Simulation summary

HSE06@PBE run on SiGe5N8 (Pm), +0.75% biaxial strain in the (010) plane finished: theoretical minimum direct band gap = 3.852 eV
PET-OMat-S (machine-learned potential) run on MnSn2 (I4/mcm), -2.25% biaxial strain in the (100) plane finished: atomic volume = 18.6 Å³ per atom; vs lab value: unstrained MnSn2 (I4/mcm): volume 19.94 Å³/atom (157 K, diffraction)
PET-OMat-S (machine-learned potential) run on TaSbO5 (I4mm), at 4.5 GPa finished: atomic volume = 18.1 Å³ per atom
r2SCAN+rVV10 run on Fe2PtCo (Pmmm), on the lattice of Fe2PtPd finished: theoretical Eg = 0.00 eV
GFN1-xTB (tight binding) run on α-Si3N4 (P31c), -0.5% biaxial strain in the (0001) plane finished: strain energy = 0.634 meV/atom, average in-plane normal stress (+ tensile, − compressive) = -1.742 GPa
PBEsol run on half-Heusler IrMnSb (F-43m), +2.25% biaxial strain in the (111) plane, other dimensions held finished: net magnetic moment μ = 1.03 μ_B/atom; vs lab value: unstrained IrMnSb (C1_b half-Heusler, F-43m): saturation moment per atom 1.27 μB
vdW-DF run on CdI2-type FeI2 finished: enthalpy of formation = -0.52 eV per atom; vs lab value: formation enthalpy -25 kcal/mol (298 K)
r²SCAN run on In5Al3N8 (C2/m) finished: a-axis length = 10.95 Å, lattice parameter b = 6.292 Å, c-axis length = 5.431 Å, crystal density = 7.214 g cm⁻³, average distance from each atom to its closest neighbor = 2.163 Å, conventional-cell β = 109.3 degrees